Calculations on Na3TeF (Pm-3m) (+1.5% biaxial strain in the (001) plane, other dimensions held) with DSH yield a theoretical energy gap of 3.72 eV. Calculations on TiTaNiGa5 (P4/mmm) (on the lattice of TiTaNiAl5) with HSE12 yield a theoretical energy gap of 0.00 eV. Calculations on Hf2Sn3S6Se4 (P3m1, no. 156) (pressure: 2 GPa) with r2SCAN+rVV10 yield a theoretical energy gap of 0.91 eV. With HSE06+D3, we obtain for C7H6ClNO2 (P-1, no. 2) (pressure: 4.5 GPa) a theoretical energy gap of 4.36 eV. With r2SCAN+D3(BJ), we obtain for MnO4 (P2/m, no. 10) (antiferromagnetic order between adjacent (010) planes) a theoretical energy gap of 0.00 eV. Calculations on pyrite-type PtO2 with AM05 yield a theoretical energy gap of 0.00 eV. Measurements on PtO2 (P-3m1) find a band gap of 1.3 eV (film, optical). With GGA-PBEsol, we obtain for Ba2UZnO6 (Fm-3m) a theoretical energy gap of 1.74 eV. Calculations on Sc2InAlN4 (P4mm, no. 99) with r2SCAN0 yield a theoretical energy gap of 2.27 eV. Calculations on CsUTiTe5 (Pmma) with HSE yield a theoretical energy gap of 0.00 eV. Calculations on La3Pd4Zn4 (Immm, no. 71) with r2SCAN+D3(BJ)-ATM+SOC yield a theoretical energy gap of 0.00 eV. Calculations on Pt3Cu4 (R3m, no. 160) (-2% (0001) biaxial strain) with HSE yield a theoretical energy gap of 0.00 eV. With r2SCAN+rVV10+SOC, we obtain for C2Br3N (P2_1/c, no. 14) (pressure: 1.5 GPa) a theoretical energy gap of 3.30 eV. With HSE03+SOC, we obtain for Sc2Se3 (Immm, no. 71) (fixed Ag2Se3 cell) a theoretical energy gap of 0.00 eV. In experiments on unstrained Sc2Se3 (Fddd), the band gap is 2.13 eV. With r2SCAN+D3(BJ), we obtain for TiSn3SSe7 (Pm, no. 6) (-0.8% (001) biaxial strain) a theoretical energy gap of 0.00 eV. With HSE, we obtain for Sr4In3AuN4 (I4mm, no. 107) (+0.75% (001) biaxial strain) a theoretical energy gap of 0.00 eV. With SOGGA11, we obtain for V7Ru (I4/mmm, no. 139) (uniaxial strain ε = -3% along [001]) a theoretical energy gap of 0.00 eV. With HSE, we obtain for Hf3ZrPd4Ge4 (Pm, no. 6) (-1% (001) biaxial strain) a theoretical energy gap of 0.00 eV. Calculations on Mg3Sn3Se2Te4 (C2/m, no. 12) with HSE yield a theoretical energy gap of 0.31 eV. Calculations on Ca2SmIr (Cmcm, no. 63) with HSE03 yield a theoretical energy gap of 0.00 eV. With GGA-PBEsol, we obtain for CsInBiH (P3m1, no. 156) (-2% (0001) biaxial strain) (remark: doubtful) a theoretical energy gap of 0.17 eV. Calculations on CuAlSiTe4 (I-4, no. 82) (-1% (001) biaxial strain) with HSE yield a theoretical energy gap of 1.78 eV. Calculations on wurtzite GaP (P6_3mc, no. 186) (under +3.38% shear between [1-100] and [11-20]) with DFT-LDA yield a theoretical energy gap of 1.03 eV. Measurements on GaP (P63mc) find a band gap of 2.19 eV (nanostructure, film, 10 K, photoluminescence excitation). Calculations on LuZnPO (R-3m) (+2.4% uniaxial strain along [0001], other dimensions held) with HSE yield a theoretical energy gap of 1.62 eV. With HSE12s, we obtain for InGa4AlN6 (P3, no. 143) (uniaxial strain ε = -1.5% along [0001]) a theoretical energy gap of 3.23 eV.